Computed values

Compound; Symmetry; System; Functional; Remark; Result; experimental value
Cu₅Ag; P3̄m1, no. 164; -; MACE-MPA-0 (machine-learned potential); -; "C44 36.89 GPa; Poisson's ratio from the Hill-averaged bulk and shear moduli 0.343; longitudinal wave velocity of the polycrystalline aggregate 4.462 km s⁻¹; aggregate shear-wave velocity V_S 2.181 km s⁻¹; Θ_D (elastic) 308.5 K"; -
C₃H₉ClSi; P2₁/m, no. 11; +3% biaxial strain in (100), no Poisson relaxation; HSE06+D3; -; calculated energy gap 7.1 eV; -
Cu₄Pd; P4₂/m, no. 84; -; GGA-PBEsol; -; cell volume per atom 12 Å³/atom; volume 12.44 Å³/atom (diffraction)
AlNiMoTa; F4̄3m, no. 216; uniaxial strain ∥ [001]: -0.75%; TPSS; -; "electronic density of states near the Fermi level (within about 0.2 eV) 0.467 states/eV per atom; average v_F 2.285 10⁵ m/s; E_strained − E_unstrained 0.539 meV/atom; uniaxial tensile stress (negative in compression) -1.500 GPa"; -
ZrV2Te4; C2/m; -; GGA-PBEsol; not the ground state; "D_calc 6.853 g cm⁻³; average nearest-neighbor distance 2.748 Å; lattice parameter a 14.10 Å; lattice parameter b 3.968 Å; length of lattice vector c 7.013 Å; β angle of the conventional unit cell 119.7 deg"; -
CdBa₃O₄; Amm2, no. 38; -; GGA-PBEsol; without LO-TO splitting; highest optical phonon frequency at Γ 399 cm⁻¹; -
Bi₂UO₆; P3̄m1, no. 164; +1% isotropic strain within the (0001) plane; r²SCAN; -; perpendicular strain ε_⊥ along the (0001) normal -1.024 %; -
Ta₂Hf₂C₃; C2/m, no. 12; -; MACE-MPA-0 (machine-learned potential); -; "shear modulus (VRH average) 147.2 GPa; Young's modulus E in the Hill approximation 367.4 GPa; Poisson's ratio from the Hill-averaged bulk and shear moduli 0.248; longitudinal wave velocity of the polycrystalline aggregate 5.709 km s⁻¹; aggregate shear-wave velocity V_S 3.306 km s⁻¹; Θ_D (elastic) 461.1 K"; -
MnAl₄CuSe₈; R3m, no. 160; -; HSE; -; magnetic moment 0.3 Bohr magnetons per atom; -
CoRuAcO₆; P3̄1c, no. 163; -; PET-OMat-S (machine-learned potential); -; cell volume per atom 13 Å³/atom; -
TaP; Cmcm, no. 63; +2% isotropic strain within the (001) plane; SCAN; -; calculated energy gap 0.0 eV; unstrained TaP (I41md): band gap 0 eV (metallic, no gap)
Cu₂AgO₄; P2/m, no. 10; -; GGA-PBEsol; -; "D_calc 5.847 g cm⁻³; average nearest-neighbor distance 1.872 Å"; -
Al₅Ni₃IrRu; P1, no. 1; -; HSE; -; electronic density of states near the Fermi level (within about 0.4 eV) 0.357 states/eV per atom; -
Al₄GaPAs₄; R3m, no. 160; -; HSE; -; calculated minimum direct energy gap 2.306 eV; -
Mo₄W₄Ta; I4/mmm, no. 139; -; SevenNet-0 (machine-learned potential); -; ΔE_f -0.1 eV atom⁻¹; -
Ga₂STe₂; C2/m, no. 12; +2.4% [001]/[010] shear strain; r²SCAN+D3(BJ); -; "average nearest-neighbor distance 2.388 Å; smallest first-neighbour distance of tellurium 2.661 Å; first-shell Te bond distance (max.) 2.694 Å"; -